DFT results

1. tetragonal ordered PdIn$_{0.5}$Ga$_{0.5}$ (P4/mmm): PBEsol volume per atom 15.8 Å3/atom
2. monoclinic HfZr$_{2}$TiS$_{8}$ (Pm): PET-MAD-S 1.6+D3(BJ) (machine-learned potential) volume per atom 21.7 Å3/atom
3. orthorhombic Li$_{2}$SrAsH (Cmcm): WC volume per atom 17.0 Å3/atom
4. tetragonal Pd$_{3}$PtNi$_{4}$Ge$_{2}$Ti$_{2}$ (I4mm): PBEsol volume per atom 13.7 Å3/atom
5. Mg2Cd8S6TeSe3 (Pm): HSE06 volume per atom 27.0 Å3/atom
6. triclinic MgGaAlS$_{3}$Te (P1): HSE06 volume per atom 24.7 Å3/atom
7. Nb3Co (Pm-3n): LDA volume per atom 15.5 Å3/atom
8. monoclinic CsAsH (C2/m): r2SCAN volume per atom 29.6 Å3/atom
9. orthorhombic BiGaO$_{3}$ (Pcca): HSE06 volume per atom 14.0 Å3/atom
10. WC-type hafnium monosulfide: MACE-MPA-0 (machine-learned potential) volume per atom 17.2 Å3/atom
11. cubic MoAl (Fd-3m): PET-MAD-S 1.6 (machine-learned potential) volume per atom 14.9 Å3/atom
12. W2Ru3Pt (P1): r2SCAN+rVV10 volume per atom 14.5 Å3/atom
13. tetragonal CoCu$_{8}$ (I4/mmm): PBEsol volume per atom 11.2 Å3/atom
14. orthorhombic LaAuGa$_{2}$ (Cmcm): vdW-DF2 volume per atom 24.2 Å3/atom
15. hexagonal Pd$_{3}$In (P6$_{3}$/mmc): MACE-MPA-0 (machine-learned potential) volume per atom 16.6 Å3/atom
16. trigonal AuAg$_{2}$In (P-3m1): PET-OMat-S (machine-learned potential) volume per atom 19.6 Å3/atom
17. orthorhombic In$_{2}$Sn$_{5}$ (Immm): r2SCAN volume per atom 27.7 Å3/atom
18. cubic Ta$_{3}$Sn (Pm-3n): PBEsol volume per atom 18.2 Å3/atom; vs measured: volume 18.36 Å³/atom (diffraction)
19. AlB2-type TaB2 (P6/mmm): WC volume per atom 9.1 Å3/atom; vs measured: volume 8.98 Å³/atom (diffraction)
20. monoclinic TiMo$_{2}$S$_{3}$Se$_{3}$ (Cm): LDA volume per atom 18.2 Å3/atom
21. CrCoNi2 (P4/mmm): PET-OMat-S (machine-learned potential) volume per atom 10.9 Å3/atom
22. monoclinic ordered CdSe$_{0.75}$Te$_{0.25}$ (Cm): PET-OMAD-S+D3(BJ) (machine-learned potential) volume per atom 28.6 Å3/atom
23. tetragonal Rb$_{2}$CdSnTe$_{4}$ (I-42m): PET-MAD-S 1.6+D3(BJ) (machine-learned potential) volume per atom 35.8 Å3/atom
24. monoclinic Pd$_{5}$Ag (C2/m): r2SCAN volume per atom 15.3 Å3/atom
25. Sr2P (Fd-3m): r2SCAN volume per atom 42.2 Å3/atom
26. rhombohedral HfTiNi$_{2}$Si$_{2}$ (R3m): r2SCAN volume per atom 15.0 Å3/atom
27. orthorhombic IrNi$_{6}$Ag$_{5}$ (Immm): r2SCAN (remark: doubtful) volume per atom 13.6 Å3/atom
28. Ag6Cu (R-3): PET-OMAD-S (machine-learned potential) volume per atom 15.9 Å3/atom
29. orthorhombic AuBiOS (Cmme): SevenNet-l3i5 (machine-learned potential) volume per atom 18.5 Å3/atom
30. BaPd2Ga (R-3m): r2SCAN volume per atom 23.6 Å3/atom
31. RuAg2O2F4 (C2/m): LDA volume per atom 12.3 Å3/atom
32. hexagonal plutonium trichloride (P6$_{3}$/m): PET-OMat-S (machine-learned potential) volume per atom 25.7 Å3/atom; vs measured: volume 24.99 Å³/atom (diffraction)